Formula & Space group & Case & experiment & Method & Remark & Result \\
\hline
tetragonal thallium cadmium iodide Tl4CdI6 & No. 128 & - & a = 9.232, c = 9.601 Å (293 K, diffraction) & HSEsol & - & a 9.095 Å; lattice constant c 9.654 Å \\
rock-salt LaSe & Fm-3m & - & volume = 27.65 Å³/atom (diffraction) & B3LYP & - & cell volume per atom 29.4 A^3/atom \\
Cs2ZnGe3Se8 & P212121 & - & a = 7.576, b = 12.619, c = 17.654 Å (293 K, diffraction, on the paper's own axes) & PBE & - & a 7.709 Å; b-axis length 13.785 Å; lattice constant c 18.033 Å \\
spinel cadmium chromium sulfide & No. 227 & - & saturation moment per atom = 0.793 μB (spinel, single crystal, 4.2 K, vapor transport grown) & HSE06 & - & net spin moment 0.86 μB per atom \\
rock-salt AgBr & Fm-3m & - & bulk modulus = 40.5 GPa (300 K) & AM05 & - & bulk elastic modulus 46 GPa \\
A15 Mo3Ga & - & - & formation enthalpy = -66.4 kJ/mol (powder, high-temperature direct synthesis calorimetry) & r²SCAN+rVV10 & - & E_f -0.20 eV per atom \\
monoclinic Tl2CeP2S7 & No. 14 & - & - & r²SCAN+rVV10 & - & m_spin(Ce) 0.99 μ_B \\
c-boron arsenide & - & - & shear modulus = 128 GPa (zincblende, single crystal, averaged), Young's modulus = 388 GPa (cubic, single crystal), Poisson's ratio = 0.22 (cubic), C11 = 291 GPa (single crystal, 295 K, picosecond interferometry), C12 = 76 GPa (single crystal, 295 K, picosecond interferometry) & rev-vdW-DF2 & - & aggregate shear modulus 126 GPa; E (polycrystalline average) 287 GPa; isotropic Poisson's ratio 0.141; C11 268 GPa; C12 65.7 GPa; C13 65.7 GPa \\
hafnium tin carbide MAX phase & - & - & Young's modulus = 237 GPa & optB88-vdW & - & aggregate shear modulus 86.6 GPa; E (polycrystalline average) 216 GPa; isotropic Poisson's ratio 0.247; C11 245 GPa; C12 72.1 GPa; C13 99.6 GPa \\
MgTe2O5 & Pbcn & - & - & HSE06+D3 & of the electrons alone, at long wavelengths & refraction index 2.01; birefringence 0.131 \\
tetragonal CsAuBr3 perovskite & I4/mmm & - & - & AM05 & - & cell volume per atom 35.4 A^3/atom \\
cubic sodium molybdate & - & - & formation enthalpy = -1470 kJ/mol (solution calorimetry) & HSE06+D3 & - & E_f -2.08 eV per atom \\
C16 Zr2Ni & No. 140 & - & longitudinal speed of sound = 4.3 km/s (tetragonal CuAl2-type, 300 K, ultrasonic sound velocity), transverse speed of sound = 1.801 km/s (tetragonal CuAl2-type, 300 K, ultrasonic sound velocity), Debye temperature = 221 K (calorimetric, ac calorimetry) & r²SCAN+D4 & - & longitudinal velocity of sound 4.50 km/s; transverse speed of sound 1.57 km/s; ΘD 192 K \\
tetragonal sodium aluminum germanide NaAlGe & No. 129 & - & a = 4.164, c = 7.427 Å (diffraction) & OFR2 & - & a 4.131 Å; lattice constant c 7.328 Å \\
α-beryllium hydride & - & - & volume = 8.09 Å³/atom (diffraction) & vdW-DF3-opt2 & - & cell volume per atom 7.6 A^3/atom \\
orthorhombic diindium tritelluride & No. 44 & - & - & PBE & - & a 4.461 Å; b-axis length 13.413 Å; lattice constant c 6.390 Å \\
Ti2GeC MAX phase & P63/mmc & - & a = 3.078 Å (powder) & revTPSS & - & a 3.065 Å; lattice constant c 12.892 Å \\
monoclinic Ag2MoI4O14 & No. 15 & - & - & MS2 & - & a 12.502 Å; b-axis length 5.681 Å; lattice constant c 17.461 Å; β 99.39 degrees \\
rhombohedral Na3Sn2ClF6 & No. 167 & - & band gap = 3.88 eV (UV-vis-NIR diffuse reflectance) & r²SCAN & - & computed band-gap energy 3.65 eV \\
orthorhombic barium thorium selenide Ba3ThSe7 & No. 44 & after r2SCAN+rVV10 structural relaxation & - & HISS & - & computed band-gap energy 2.11 eV \\
YGG (yttrium gallium garnet) & - & - & - & HSE06+D3 & - & E_f -2.77 eV per atom \\
fluorite-type lanthanum dihydride & No. 225 & - & formation enthalpy = -190 kJ/mol & LAK & - & E_f -0.74 eV per atom \\
rock salt germanium monotelluride & - & - & volume = 27.27 Å³/atom (diffraction) & r²SCAN+rVV10 & - & cell volume per atom 26.3 A^3/atom \\
cubic intermetallic LaIn3 & No. 221 & - & Debye temperature = 170 K (AuCu3 type, calorimetric, fit to heat capacity over 7-300 K) & rVV10 & - & longitudinal velocity of sound 3.42 km/s; transverse speed of sound 1.89 km/s; ΘD 206 K \\